Calculated properties

* GeSiO4 (Cmmm), -1% biaxial strain in the (001) plane: DFT-r2SCAN lattice constant a 5.987 Å, lattice constant b 6.051 Å, lattice constant c 2.792 Å, density 5.408 g/cm³, mean distance to the nearest neighbour 1.794 Å, shortest distance from Ge to its first shell of neighbours 1.855 Å
* chalcopyrite InAgTe2: DFT-HSE06 lattice constant a 6.534 Å, lattice constant c 12.82 Å, density 5.799 g/cm³, mean distance to the nearest neighbour 2.811 Å, shortest distance from In to its first shell of neighbours 2.812 Å, longest distance from In to its first shell of neighbours 2.812 Å; vs experiment: a = 6.43, c = 12.64 Å (chalcopyrite, polycrystal, X-ray powder diffraction), density = 6.12 g/cm³ (chalcopyrite, X-ray)
* trigonal TiSi2C3 (P3m1, no. 156): DFT-r2SCAN lattice constant a 3.147 Å, lattice constant c 7.868 Å, density 3.448 g/cm³, mean distance to the nearest neighbour 1.912 Å, shortest distance from C to its first shell of neighbours 1.880 Å, longest distance from C to its first shell of neighbours 2.082 Å
* orthorhombic ordered Cd0.75Zn0.25S (Pmm2, no. 25): DFT-HSE06 lattice constant a 4.064 Å, lattice constant b 8.166 Å, lattice constant c 5.782 Å, density 4.594 g/cm³, mean distance to the nearest neighbour 2.451 Å, mean distance from S to its 4 nearest neighbours 2.500 Å
* stannite-type HgCu2SiTe4, +2% biaxial strain in the (110) plane: DFT-r2SCAN lattice constant a 6.171 Å, lattice constant c 12.08 Å, density 6.259 g/cm³, mean distance to the nearest neighbour 2.612 Å, shortest distance from Hg to its first shell of neighbours 2.857 Å, longest distance from Hg to its first shell of neighbours 2.887 Å; vs experiment: unstrained HgCu2SiTe4 (stannite, I-42m): a = 6.092, c = 11.831 Å (300 K), density = 6.551 g/cm³ (300 K, X-ray)
* SrLa2InN (P4/mmm): DFT-r2SCAN lattice constant a 5.137 Å, lattice constant c 5.253 Å, density 5.920 g/cm³, mean distance to the nearest neighbour 2.793 Å
* monoclinic Al2CaO4 (P2_1/m, no. 11), +0.8% biaxial strain in the (001) plane: DFT-HSE06 lattice constant a 5.593 Å, lattice constant b 3.797 Å, lattice constant c 7.021 Å, density 3.593 g/cm³, mean distance to the nearest neighbour 1.949 Å, shortest distance from O to its first shell of neighbours 1.875 Å; vs experiment: Al2CaO4 (P21/m): a = 5.556, b = 3.763, c = 7.056 Å (on the paper's own axes); unstrained Al2CaO4 (monoclinic, P21/c): density = 2.98 g/cm³ (298 K)
* tetragonal Rh3P2 (P-4m2, no. 115): DFT-r2SCAN lattice constant a 3.345 Å, lattice constant c 6.204 Å, density 8.867 g/cm³, mean distance to the nearest neighbour 2.316 Å
* SrFe2P2 (I4/mmm): DFT-PBEsol lattice constant a 3.783 Å, lattice constant c 11.07 Å, density 5.477 g/cm³, mean distance to the nearest neighbour 2.374 Å, mean distance from Sr to its 22 nearest neighbours 3.407 Å; vs experiment: a = 3.825, c = 11.612 Å (crystal structure determination)
* In3Te4 (R-3m), +0.5% biaxial strain in the (0001) plane: rVV10 lattice constant a 4.407 Å, lattice constant c 40.59 Å, density 6.238 g/cm³, mean distance to the nearest neighbour 3.015 Å, shortest distance from Te to its first shell of neighbours 2.946 Å, longest distance from Te to its first shell of neighbours 3.284 Å; vs experiment: unstrained In3Te4 (hR7, R-3m): a = 4.27, c = 40.9 Å
* tetragonal ZnAgCsSe2 (I-4m2, no. 119): DFT-HSE06 lattice constant a 4.307 Å, lattice constant c 14.94 Å, density 5.560 g/cm³, mean distance to the nearest neighbour 2.868 Å, mean distance from Zn to its 8 nearest neighbours 2.846 Å
* hexagonal ZnTe (P6_3mc, no. 186), at 2 GPa: DFT-HSE06 lattice constant a 4.286 Å, lattice constant c 21.06 Å, density 5.740 g/cm³, mean distance to the nearest neighbour 2.626 Å, shortest distance from Te to its first shell of neighbours 2.625 Å, longest distance from Te to its first shell of neighbours 2.635 Å; vs experiment: ZnTe (cubic, F-43m) at ambient pressure: density = 5.636 g/cm³ (single crystal, 298 K)
* monoclinic GeBiF5 (C2/c, no. 15): DFT-r2SCAN lattice constant a 8.764 Å, lattice constant b 7.375 Å, lattice constant c 8.631 Å, density 4.760 g/cm³, mean distance to the nearest neighbour 2.060 Å, β of the conventional cell 109.6 °
* trigonal ordered CsYS1.5Te0.5 (P3m1, no. 156): DFT-r2SCAN lattice constant a 4.185 Å, lattice constant c 16.59 Å, density 4.406 g/cm³, mean distance to the nearest neighbour 3.008 Å, shortest distance from Y to its first shell of neighbours 2.791 Å, longest distance from Y to its first shell of neighbours 3.051 Å
* TlSe-type InGaSe2 (I4/mcm): DFT-r2SCAN lattice constant a 8.230 Å, lattice constant c 6.096 Å, density 5.510 g/cm³, mean distance to the nearest neighbour 2.573 Å, mean distance from Ga to its 4 nearest neighbours 2.415 Å; vs experiment: a = 8.051, c = 6.317 Å (X-ray diffraction)
* tetragonal SnZnCs2Te4 (I-42m, no. 121): DFT-HSE06 lattice constant a 9.261 Å, lattice constant c 7.386 Å, density 5.035 g/cm³, mean distance to the nearest neighbour 2.979 Å
* rhombohedral BaB2GeO6 (R-3, no. 148), -0.75% uniaxial strain along [0001]: DFT-r2SCAN lattice constant a 4.861 Å, lattice constant c 17.14 Å, density 4.654 g/cm³, mean distance to the nearest neighbour 1.560 Å, shortest distance from B to its first shell of neighbours 1.376 Å, longest distance from B to its first shell of neighbours 1.376 Å
* orthorhombic Hf2MgO5 (Cmcm, no. 63): DFT-r2SCAN lattice constant a 3.952 Å, lattice constant b 10.30 Å, lattice constant c 10.41 Å, density 7.233 g/cm³, mean distance to the nearest neighbour 2.015 Å
* C16 NiZr2, +1.5% uniaxial strain along [110]: DFT-r2SCAN lattice constant a 6.480 Å, lattice constant c 5.234 Å, density 7.291 g/cm³, mean distance to the nearest neighbour 2.708 Å, shortest distance from Zr to its first shell of neighbours 2.733 Å, longest distance from Zr to its first shell of neighbours 3.468 Å; vs experiment: unstrained NiZr2 (I4/mcm): density = 7.234 g/cm³ (single crystal, 293 K); unstrained NiZr2 (tetragonal, I4/mcm): a = 6.425, c = 5.299 Å (X-ray diffraction)
* tetragonal ordered Ta0.375Nb0.625 (P4/mmm, no. 123): DFT-r2SCAN lattice constant a 3.306 Å, lattice constant c 13.21 Å, density 11.59 g/cm³, mean distance to the nearest neighbour 2.855 Å
* trigonal ordered In0.25Ga0.75P0.75Sb0.25 (P3m1, no. 156), at 2 GPa: DFT-r2SCAN lattice constant a 4.008 Å, lattice constant c 13.26 Å, density 4.849 g/cm³, mean distance to the nearest neighbour 2.408 Å, shortest distance from In to its first shell of neighbours 2.496 Å, longest distance from In to its first shell of neighbours 2.539 Å
* SrMoO4 (Cmcm): DFT-PBEsol lattice constant a 7.603 Å, lattice constant b 6.743 Å, lattice constant c 7.652 Å, density 4.191 g/cm³, mean distance to the nearest neighbour 1.891 Å; vs experiment: SrMoO4 (I41/a): density = 4.662 g/cm³ (298 K)
* monoclinic Al3CuAg2 (Pm, no. 6): DFT-r2SCAN lattice constant a 4.864 Å, lattice constant b 2.917 Å, lattice constant c 6.533 Å, density 6.452 g/cm³, mean distance to the nearest neighbour 2.636 Å, β of the conventional cell 90.21 °
* triclinic Bi4O7 (P-1, no. 2), -1% biaxial strain in the (001) plane: DFT-r2SCAN lattice constant a 6.700 Å, lattice constant b 6.940 Å, lattice constant c 7.850 Å, density 9.277 g/cm³, mean distance to the nearest neighbour 2.132 Å, shortest distance from O to its first shell of neighbours 2.055 Å; vs experiment: Bi4O7 (P-1): a = 6.725, b = 6.995, c = 7.796 Å (295 K, synchrotron and neutron powder diffraction, on the paper's own axes)